{"compound": "Cu3Be2H", "space_group": "I-4m2", "method": "r2SCAN", "volume [Å³/atom]": 9}
{"compound": "LiSrLuN2", "space_group": "P3m1", "method": "r2SCAN", "volume [Å³/atom]": 15}
{"compound": "SrReN3", "space_group": "R3c", "method": "r2SCAN", "volume [Å³/atom]": 13}
{"compound": "CsZrSCl7", "space_group": "P1", "method": "r2SCAN+rVV10", "volume [Å³/atom]": 30}
{"compound": "HfMnAs", "space_group": "Pnma", "method": "r2SCAN", "volume [Å³/atom]": 16}
{"compound": "Li2CoO3", "space_group": "C2/m", "method": "r2SCAN+U", "volume [Å³/atom]": 8}
{"compound": "As4Se4", "space_group": "P2_1/c", "method": "r2SCAN+rVV10", "volume [Å³/atom]": 27, "lab value": "volume 26.68 Å³/atom (diffraction)"}
{"compound": "K2UO4", "space_group": "Pbam", "method": "r2SCAN", "volume [Å³/atom]": 17, "lab value": "K2UO4 (I4/mmm): volume 17.62 Å³/atom (diffraction)"}
{"compound": "Y2RuGe2", "space_group": "C2/m", "method": "r2SCAN", "volume [Å³/atom]": 21}
{"compound": "epsilon-VO(PO4)", "space_group": "Cc", "method": "r2SCAN", "volume [Å³/atom]": 12, "lab value": "VO(PO4) (Pnma): volume 11.87 Å³/atom (diffraction)"}
{"compound": "LiSrTl", "space_group": "P6_3/mmc", "method": "PBEsol", "volume [Å³/atom]": 28}
{"compound": "SrMg5SbAs3", "space_group": "P3m1", "method": "r2SCAN+rVV10", "volume [Å³/atom]": 24}
{"compound": "LaCd2SbO6", "space_group": "P21", "method": "r2SCAN", "volume [Å³/atom]": 13}
{"compound": "Rb2ThCl6", "space_group": "P-3m1", "method": "r2SCAN+rVV10", "volume [Å³/atom]": 31}
{"compound": "NaTl(BH4)2", "space_group": "R-3m", "method": "r2SCAN", "volume [Å³/atom]": 11}
{"compound": "Ca3Y5As4", "space_group": "R-3m", "method": "r2SCAN", "volume [Å³/atom]": 31}
{"compound": "ThRhIn5", "space_group": "P4/mmm", "method": "r2SCAN+rVV10", "volume [Å³/atom]": 24}
{"compound": "Na2CO3", "space_group": "C2/c", "method": "r2SCAN", "volume [Å³/atom]": 14, "lab value": "Na2CO3 (C2/m): volume 11.39 Å³/atom (110 K, diffraction)"}
{"compound": "Na2TaAsO6", "space_group": "Fm-3m", "method": "r2SCAN", "volume [Å³/atom]": 11}
{"compound": "Na2HoIn3", "space_group": "P-3m1", "method": "r2SCAN", "volume [Å³/atom]": 26}
{"compound": "Li2MgZn", "space_group": "F-43m", "method": "PBEsol", "volume [Å³/atom]": 17}
{"compound": "Ag4TeSeS6", "space_group": "Cm", "method": "PBEsol", "volume [Å³/atom]": 21}
{"compound": "W(PO4)N", "space_group": "Cmc21", "method": "PBEsol", "volume [Å³/atom]": 14}
{"compound": "ZnThTeO6", "space_group": "P312", "method": "r2SCAN", "volume [Å³/atom]": 13}
{"compound": "CdTl3Bi", "space_group": "I4mm", "method": "r2SCAN+rVV10", "volume [Å³/atom]": 29}
{"compound": "PbAuSe", "space_group": "P213", "method": "r2SCAN", "volume [Å³/atom]": 25}
{"compound": "La4CuTe8", "space_group": "Pm", "method": "r2SCAN+rVV10", "volume [Å³/atom]": 32}
{"compound": "NaNbTe2", "space_group": "P6_3/mmc", "method": "r2SCAN", "volume [Å³/atom]": 25}
{"compound": "SrTiO3", "space_group": "R-3c", "method": "HSE06", "volume [Å³/atom]": 12, "lab value": "SrTiO3 (Pm-3m): volume 11.91 Å³/atom (diffraction)"}
{"compound": "KCo2Se2Br2", "space_group": "Immm", "method": "r2SCAN+rVV10", "volume [Å³/atom]": 22}
{"compound": "SrRuBH", "space_group": "P4/nmm", "method": "r2SCAN", "volume [Å³/atom]": 16}
{"compound": "lanarkite-type Pb2O(SeO4)", "method": "HSE06", "volume [Å³/atom]": 17}